At the PBEsol level, stumpflite (PtSb) shows a calculated density of 12.78 g/cm³, an average nearest-neighbor distance of 2.750 angstrom, an a of 4.172 angstrom, a lattice constant c of 5.462 angstrom and a mean bond length between the Pt site and its 8 nearest neighbours of 2.759 angstrom. As measured, PtSb (P63/mmc) has a = 4.13 Å (NiAs type, X-ray diffraction).

According to PBEsol, In4GaAlSb6 (Cm) has a calculated density of 5.449 g/cm³, an average nearest-neighbor distance of 2.746 angstrom, an a of 19.68 angstrom, a cell parameter along the b axis of 4.524 angstrom, a lattice constant c of 9.048 angstrom and a conventional-cell β of 103.3 °.

At the PBEsol level, ZrZn (Pm-3m) shows a calculated density of 7.269 g/cm³, an average nearest-neighbor distance of 2.854 angstrom, an a of 3.295 angstrom and a mean bond length between the Zr site and its 8 nearest neighbours of 2.854 angstrom. In the lab, ZrZn (Pm-3m) shows a = 3.336 Å (diffraction).

At the PBE+D3(BJ) level, NbPtSe2Te2 (P2/m) shows a calculated density of 8.317 g/cm³, an average nearest-neighbor distance of 2.615 angstrom, an a of 5.832 angstrom, a cell parameter along the b axis of 3.683 angstrom, a lattice constant c of 6.517 angstrom and a conventional-cell β of 90.09 °.

At the PBEsol level, CsTlSn2Cl6 (P4/mmm) shows a calculated density of 3.980 g/cm³, an average nearest-neighbor distance of 2.947 angstrom, an a of 5.472 angstrom, a lattice constant c of 10.97 angstrom and a mean bond length between the Tl site and its 12 nearest neighbours of 3.802 angstrom.

At the PBEsol level, vacancy-ordered double perovskite cesium hexachlorostannate ((001) in-plane biaxial strain of -2%) shows a calculated density of 3.663 g/cm³, an average nearest-neighbor distance of 2.702 angstrom, a smallest first-neighbour distance of tin of 2.445 angstrom, a longest center-to-vertex distance in the Sn coordination polyhedron of 2.459 angstrom and a strain component in the direction normal to (001) of 1.917 %.

At the PBEsol level, KGaGeO4 (P6_3) shows a calculated density of 3.680 g/cm³, an average nearest-neighbor distance of 1.928 angstrom, an a of 5.273 angstrom, a lattice constant c of 9.198 angstrom and a mean bond length between the Ge site and its 4 nearest neighbours of 1.753 angstrom.

According to rev-vdW-DF2, TiSnTe4 (P2/m) has a calculated density of 6.280 g/cm³, an average nearest-neighbor distance of 2.808 angstrom, an a of 6.281 angstrom, a cell parameter along the b axis of 3.881 angstrom, a lattice constant c of 7.353 angstrom and a conventional-cell β of 92.94 °.

According to PBE, Co3O4 (Fd-3m) (remark: not the ground state) has a calculated density of 6.019 g/cm³, an average nearest-neighbor distance of 1.928 angstrom, an a of 8.100 angstrom and an avg. 1NN shell distance (Co site) of 1.929 angstrom. In the lab, Co3O4 (Fd-3m) shows a density of 6.07 g/cm³ (cubic, 298 K) and a = 8.126 Å (spinel).

According to PBEsol, Bi2NiAlO6 (R3) has a calculated density of 8.917 g/cm³, an average nearest-neighbor distance of 2.001 angstrom, an a of 5.408 angstrom, a lattice constant c of 13.23 angstrom and a mean bond length between the Ni site and its 6 nearest neighbours of 1.961 angstrom.

At the rev-vdW-DF2 level, PbSnCO (P3m1) shows a calculated density of 7.639 g/cm³, an average nearest-neighbor distance of 2.221 angstrom, an a of 3.663 angstrom, a lattice constant c of 6.620 angstrom and a mean bond length between the O site and its 4 nearest neighbours of 2.328 angstrom.

According to LDA, InGa2AlS6 (R3) has a calculated density of 4.307 g/cm³, an average nearest-neighbor distance of 2.382 angstrom, an a of 6.167 angstrom, a lattice constant c of 16.63 angstrom and an avg. 1NN shell distance (S site) of 2.441 angstrom.

According to r2SCAN, NbMo2GeSi5 (Cm) has a calculated density of 6.539 g/cm³, an average nearest-neighbor distance of 2.620 angstrom, an a of 12.19 angstrom, a cell parameter along the b axis of 4.588 angstrom, a lattice constant c of 4.609 angstrom and a conventional-cell β of 101.2 °.

According to PBE, LiBF4 (Cmcm) has a calculated density of 2.217 g/cm³, an average nearest-neighbor distance of 1.508 angstrom, an a of 6.266 angstrom and a mean bond length between the Li site and its 8 nearest neighbours of 2.348 angstrom. In the lab, LiBF4 (orthorhombic) shows a density of 1.967 g/cm³.

According to PBEsol, InGa (Pm-3m) has a calculated density of 6.973 g/cm³, an average nearest-neighbor distance of 3.056 angstrom, an a of 3.529 angstrom and a minimum pair distance r_min around Ga sites of 3.056 angstrom.

At the PBE level, Pb2SnTiO6 (P4mm) shows a calculated density of 8.167 g/cm³, an average nearest-neighbor distance of 2.064 angstrom, an a of 5.664 angstrom, a lattice constant c of 4.290 angstrom and a minimum pair distance r_min around Pb sites of 2.547 angstrom.

According to LDA, yttrium orthoaluminate (YAlO3) (R-3) has a calculated density of 4.979 g/cm³, an average nearest-neighbor distance of 1.951 angstrom, an a of 5.168 angstrom, a lattice constant c of 14.18 angstrom and a mean bond length between the Y site and its 6 nearest neighbours of 2.255 angstrom. Experimentally, YAlO3 (Pnma) has a density of 5.37 g/cm³ (298 K, Ce-activated).

At the PBE level, PtAgSn2 (P-3m1) shows a calculated density of 9.989 g/cm³, an average nearest-neighbor distance of 2.786 angstrom, an a of 4.260 angstrom, a lattice constant c of 5.717 angstrom and a mean bond length between the Ag site and its 8 nearest neighbours of 2.915 angstrom.

At the PBE level, GaB2P3 (I-4m2) shows a calculated density of 3.539 g/cm³, an average nearest-neighbor distance of 2.066 angstrom, an a of 3.398 angstrom, a lattice constant c of 14.97 angstrom and a mean bond length between the B site and its 4 nearest neighbours of 2.024 angstrom.

At the PBEsol level, SnPb3S4 (Pm-3m) shows a calculated density of 7.160 g/cm³, an average nearest-neighbor distance of 2.931 angstrom, an a of 5.862 angstrom and a mean bond length between the S site and its 6 nearest neighbours of 2.931 angstrom.

At the PBEsol level, α-chromium shows a calculated density of 7.765 g/cm³, an average nearest-neighbor distance of 2.435 angstrom, an a of 2.812 angstrom and a mean bond length between the Cr site and its 8 nearest neighbours of 2.435 angstrom. In experiments on Cr (Im-3m), the density is 7.19 g/cm³ (at STP) and a = 2.88 Å.

According to PBEsol, Hg4S3Te (Cm) has a calculated density of 7.733 g/cm³, an average nearest-neighbor distance of 2.565 angstrom, an a of 15.80 angstrom, a cell parameter along the b axis of 4.272 angstrom, a lattice constant c of 7.360 angstrom and a conventional-cell β of 117.5 °.

At the PBEsol level, Ni3Sb (Pm-3m) shows a calculated density of 9.913 g/cm³, an average nearest-neighbor distance of 2.603 angstrom, an a of 3.681 angstrom and a mean bond length between the Sb site and its 12 nearest neighbours of 2.603 angstrom.

At the PBEsol level, rock-salt rubidium bromide (Fm-3m) shows a calculated density of 3.421 g/cm³, an average nearest-neighbor distance of 3.424 angstrom, an a of 6.848 angstrom and a mean bond length between the Br site and its 6 nearest neighbours of 3.424 angstrom. Experiment gives it a density of 3.35 g/cm³ (face-centred cubic) and a = 6.891 Å (293 K, X-ray back-reflection).